molybdenum trioxide (MoO3) (space group P31c) by hybrid DFT (HSE06) (remark: without LO-TO splitting) -> highest phonon wavenumber at q = 0 (without LO–TO splitting) 1037 cm^-1 [experimental value: MoO3 (orthorhombic alpha, Pnma): highest zone-centre phonon 996 cm⁻¹ (300 K, micro-Raman)]
forsterite (magnesium orthosilicate) by DFT (r2SCAN) (remark: without LO-TO splitting) -> highest phonon wavenumber at q = 0 (without LO–TO splitting) 987 cm^-1 [experimental value: highest zone-centre phonon 975 cm⁻¹ (293 K, polarized Raman spectroscopy)]
PTc (space group F-43m) by HSE06+D3 (remark: without LO-TO splitting) -> highest phonon wavenumber at q = 0 (without LO–TO splitting) 433 cm^-1
Lu3Ga2Al3O12 (space group Ia-3d) by r²SCANh (remark: without LO-TO splitting) -> highest phonon wavenumber at q = 0 (without LO–TO splitting) 868 cm^-1
HfO4Te (space group Pca21) by r²SCAN+D4 (remark: without LO-TO splitting) -> highest phonon wavenumber at q = 0 (without LO–TO splitting) 780 cm^-1
O11Ru2Ti3 (space group C2/c) by DFT (r2SCAN) (remark: without LO-TO splitting) -> highest phonon wavenumber at q = 0 (without LO–TO splitting) 802 cm^-1
Ba3NiO4 (space group R-3) by r²SCAN+U (remark: without LO-TO splitting) -> highest phonon wavenumber at q = 0 (without LO–TO splitting) 581 cm^-1
Li3Nb5O14 (space group R3) by hybrid DFT (HSE06) (remark: without LO-TO splitting) -> highest phonon wavenumber at q = 0 (without LO–TO splitting) 951 cm^-1
ordered Sc0.5Al0.5N (space group Pmc21) by DFT (r2SCAN) (remark: without LO-TO splitting) -> highest phonon wavenumber at q = 0 (without LO–TO splitting) 737 cm^-1
O9Sm2Zr3 (space group C2) by DFT (r2SCAN) (remark: without LO-TO splitting) -> highest phonon wavenumber at q = 0 (without LO–TO splitting) 677 cm^-1
neodymium niobate (NdNbO4) (space group I41/amd) by r²SCANh (remark: without LO-TO splitting) -> highest phonon wavenumber at q = 0 (without LO–TO splitting) 906 cm^-1
Al2GeTe (space group I-42d) by r²SCANh (remark: without LO-TO splitting) -> highest phonon wavenumber at q = 0 (without LO–TO splitting) 392 cm^-1
defect pyrochlore potassium tantalate by DFT (r2SCAN) (remark: without LO-TO splitting) -> highest phonon wavenumber at q = 0 (without LO–TO splitting) 881 cm^-1 [experimental value: KTaO3 (phase not stated): highest zone-centre phonon 830 cm⁻¹ (80 K, LO4 mode, differential Raman)]
nickel metasilicate (NiSiO3) (space group R-3) by r²SCAN+U (remark: without LO-TO splitting) -> highest phonon wavenumber at q = 0 (without LO–TO splitting) 795 cm^-1
F6Hg3O2Sn (space group R-3m) by B3LYP (remark: without LO-TO splitting) -> highest phonon wavenumber at q = 0 (without LO–TO splitting) 561 cm^-1
scandium oxide (Sc2O3) (space group Pna21) by DFT (r2SCAN) (remark: without LO-TO splitting) -> highest phonon wavenumber at q = 0 (without LO–TO splitting) 764 cm^-1 [experimental value: Sc2O3 (Ia-3): highest zone-centre phonon 669 cm⁻¹ (powder, Raman)]
GeS2 (space group P42/nmc) by r²SCAN+rVV10 (remark: without LO-TO splitting) -> highest phonon wavenumber at q = 0 (without LO–TO splitting) 434 cm^-1
O6PoTi2 (space group Pnma) by r²SCANh (remark: without LO-TO splitting) -> highest phonon wavenumber at q = 0 (without LO–TO splitting) 869 cm^-1
La6Y5ScO18 (space group P21/c) by DFT (r2SCAN) (remark: without LO-TO splitting) -> highest phonon wavenumber at q = 0 (without LO–TO splitting) 620 cm^-1
strontium dithionate (SrS2O6) (space group R-3) by DFT (r2SCAN) (remark: without LO-TO splitting) -> highest phonon wavenumber at q = 0 (without LO–TO splitting) 1230 cm^-1
ZnBe(CN2)2 (space group I-42d) by r²SCANh (remark: without LO-TO splitting) -> highest phonon wavenumber at q = 0 (without LO–TO splitting) 2315 cm^-1
Ba2Sb3Te8Y (space group P21/m) by r²SCAN+rVV10 (remark: without LO-TO splitting) -> highest phonon wavenumber at q = 0 (without LO–TO splitting) 180 cm^-1
NdSbSe (space group Pnma) by r²SCAN+rVV10 (remark: without LO-TO splitting) -> highest phonon wavenumber at q = 0 (without LO–TO splitting) 201 cm^-1
Hg2P4SiSn (space group I-4) by r²SCANh (remark: without LO-TO splitting) -> highest phonon wavenumber at q = 0 (without LO–TO splitting) 460 cm^-1